First-principles data

monoclinic Bi2RuFeO6 in C2/m, under an applied pressure of 4.5 GPa by AM05 => D(E) averaged from about 0.2 eV below to about 0.2 eV above E_F 0.644 states/eV per atom, near-E_F spin polarization -27.67 %, maximum atom-resolved spin moment 2.810 μB
Ni4SiGe in P-6m2 by DFT (PBEsol) => density ρ 8.415 g/cm³, mean NN distance 2.324 angstrom, a-axis length 3.923 angstrom, length of lattice vector c 4.968 angstrom, mean first-shell distance ⟨R⟩ for the Ni site 2.529 angstrom
MgZrOs2C4 in P4mm, +2% biaxial strain in the (110) plane, other dimensions held by CHGNet 0.3.0 (machine-learned potential) => strain-induced change in total energy 14.01 meV atom⁻¹, average in-plane stress (σ_xx + σ_yy)/2 (tensile > 0) 8.704 GPa
wurtzite SiGe, +2% (0001) biaxial strain by GFN1-xTB (tight binding) (remark: without LO-TO splitting) => top zone-centre optical mode 321 1/cm; vs lab value: Si0.5Ge0.5 (diamond-type random alloy, Fd-3m): highest zone-centre phonon 490 cm⁻¹ (film, 300 K, Raman scattering)